Computed values

[DFT-r2SCAN] arsenopyrite-type RhP2 [P2_1/c], V(Rh)^0 defect, rhodium-rich environment (remark: ends as P on Rh's site beside a vacancy of P): defect formation energy without geometry optimisation = 6.09 eV, change in total magnetic moment = 0.9 Bohr magnetons
[DFT-HSE06] GeSSe (Se content 50%) [Pnma], random alloy: computed E_gap = 1.51 eV; vs expt.: undoped GeS0.5Se0.5 (alloy, Pnma): band gap 1.28 eV (optical absorption)
[r2SCAN with HSE06 band edges] SrAl2O4 [P6_3], F(O) defect, Wyckoff site 6c, atomic coordinates 0.09, 0.37, 0.51: (+/-) transition level above the valence band = 4.96 eV, (+/-) transition level below the conduction band = 0.87 eV
[r2SCAN with HSE06 band edges] SrBiO3 [P21/c], interstitial H (remark: further charges may be stable): (+/-) transition level above the valence band = 0.85 eV, (+/-) transition level below the conduction band = 0.34 eV